Simulation summary

GLLB-SC predicts that GaAlN2 (space group #156) (+2% (0001) biaxial strain) has a mean electron effective mass of 0.24 electron masses.
HSE06 predicts that Na6SbBi (space group #187) (-0.5% strain applied along the [1-100] axis) has a theoretical smallest direct gap of 0.468 eV.
HSE06 predicts that a two-dimensional crystal of CdZnCl4 (isotropic in-plane strain of +0.5%) has a theoretical band gap of 5.5 eV.
r²SCAN predicts that Fe2CoNi (space group #123) has a density of states within about 0.2 eV of the Fermi level of 0.856 states/eV per atom, a mean Fermi velocity of 3.447 10⁵ m/s, a spin polarisation near the Fermi level of -69.92 % and a largest spin moment on one atom of 3.260 μB.
PBE+D3(BJ) gives CdSnO2 (space group #99) a density of 6.415 g/cm³, a mean distance to the nearest neighbour of 2.221 Å, a lattice constant c of 4.326 Å and a mean distance from the Cd site to its 4 nearest neighbours of 2.243 Å.
PBEsol predicts that a sheet of YCI has a work function of 4.5 eV.
PET-OMAD-S (machine-learned potential) predicts that Li2TaNbO6 (space group R3) (+1% uniaxial strain along [0001]) has an energy relative to the unstrained cell of 0.691 meV/atom and a uniaxial stress, positive in tension of 2.070 GPa.
WC gives wurtzite AlSb a volume of 30 Å³ per atom. Experimentally, AlSb (F-43m) has a volume of 28.86 Å³/atom (diffraction).
PBEsol gives CaF2-type NiSi2 a density of 4.848 g/cm³, a mean distance to the nearest neighbour of 2.338 Å, a lattice constant a of 5.399 Å and a mean distance from the Ni site to its 8 nearest neighbours of 2.338 Å. When it is measured, the density is 4.84 g/cm³ (C1 (CaF2 type)) and a = 5.395 Å (fluorite).
SevenNet-0 (machine-learned potential) gives WO2 (space group #14) (at the lattice parameters of TiO2) (remark: doubtful: this method may have relaxed the cell to another structure than the given one) a lowest optical phonon at the zone centre (negative if imaginary) of 256.8 cm⁻¹.
r²SCAN gives TaW3Si8 (space group #139) (+3% strain applied along the [001] axis) a density of states within about 0.4 eV of the Fermi level of 0.220 states/eV per atom.
PBEsol predicts that Nb3VC2N2 (space group #8) has a density of states within about 0.2 eV of the Fermi level of 0.571 states/eV per atom.
PBE gives CdNiO2 (space group #166) a lattice constant a of 3.172 Å, a lattice constant c of 15.65 Å, a density of 7.421 g/cm³, a mean distance to the nearest neighbour of 2.197 Å, a shortest distance from Ni to its first shell of neighbours of 2.141 Å and a longest distance from Ni to its first shell of neighbours of 2.141 Å.
r²SCAN+D3(BJ) predicts that BeCl2 (space group #72) (at the lattice parameters of BeBr2) (remark: without LO-TO splitting) has a highest zone-center phonon frequency of 651 cm⁻¹.
optB88-vdW gives Mg2ZnO3 (space group #164) (+1% (11-20) biaxial strain) a theoretical band gap of 2.9 eV.
HSE06@PBE gives Hf4SSe7 (space group #156) a theoretical band gap of 1.2 eV.
PET-OMAD-S (machine-learned potential) predicts that TiO2(B) (space group #12) (+2% strain applied along the [010] axis) has an energy relative to the unstrained cell of 3.171 meV/atom and a uniaxial stress, positive in tension of 4.415 GPa.
PET-OMat-S (machine-learned potential) gives In2GaPSb2 (space group #156) a bulk modulus of 44 GPa.
HSE06 gives CuAu-ordered AlGaAs2 (+0.5% strain applied along the [100] axis) a theoretical smallest direct gap of 2.046 eV.
HSE06+D3(BJ) predicts that argutite (GeO2) (+1% strain applied along the [100] axis) has a theoretical band gap of 3.5 eV. In experiments on unstrained GeO2 (rutile, P42/mnm), the band gap is 4.68 eV (10 K, optical absorption).
PBE predicts that In2AlAsSb2 (space group Pm) (on the lattice of In2GaAsSb2) has a theoretical band gap of 0.0 eV.
PBE gives Cd5ZnS6 (space group #156) (+1% (0001) biaxial strain) an energy relative to the unstrained cell of 1.354 meV/atom and a mean in-plane stress, positive in tension of 0.863 GPa.
PBE gives FeB-type TiSi (space group #62) a lattice constant a of 6.535 Å, a lattice constant b of 3.648 Å, a lattice constant c of 5.007 Å, a density of 4.226 g/cm³ and a mean distance to the nearest neighbour of 2.487 Å. Experiment gives it a = 6.55, b = 3.64, c = 4.99 Å (published cell of synthetic TiSi, on the paper's own axes) and a density of 4.21 g/cm³ (X-ray).
GFN1-xTB (tight binding) gives Ge5Si7 (space group P3m1) (+2% uniaxial strain along [1-100]) a volume of 23 Å³ per atom.
SevenNet-l3i5 (machine-learned potential) gives Li5NbO5 (space group #12) a volume of 10 Å³ per atom.
LDA predicts that VSn2S3Se3 (space group #156) (-1.2% strain applied along the [1-100] axis) has a net magnetic moment of 0.1 μB per atom.
r²SCAN+rVV10 gives Si3C2Sn (space group P3m1) (at 8 GPa) (remark: doubtful: the k-mesh, or the interpolation on it, may be too coarse) a density of states within about 0.2 eV of the Fermi level of 0.249 states/eV per atom.
PBE predicts that Ni4AgCuSn2 (space group R-3m) (+2.4% uniaxial strain along [1-100], other dimensions held) has a mean distance to the nearest neighbour of 2.578 Å, a shortest distance from Cu to its first shell of neighbours of 2.532 Å and a longest distance from Cu to its first shell of neighbours of 2.681 Å.
HSE06@PBE predicts that In2Ga3Al3N8 (space group #6) (biaxially strained by -1.5% in the (001) plane, cell otherwise fixed) has a theoretical band gap of 2.3 eV.
PET-OMAD-S+D3(BJ) (machine-learned potential) predicts that AsPSeTe2 (space group #160) has a bulk modulus of 56 GPa.
LDA predicts that antifluorite Mg2Sn has a volume of 25 Å³ per atom. In experiments on it, the volume is 25.73 Å³/atom (diffraction).
LDA predicts that YInN2 (space group #123) has a shear modulus (Hill average) of 112.0 GPa, a Young's modulus (Hill average) of 277.5 GPa, an elastic constant C11 of 337.1 GPa, an elastic constant C12 of 86.42 GPa, an elastic constant C13 of 104.9 GPa and an elastic constant C33 of 324.7 GPa.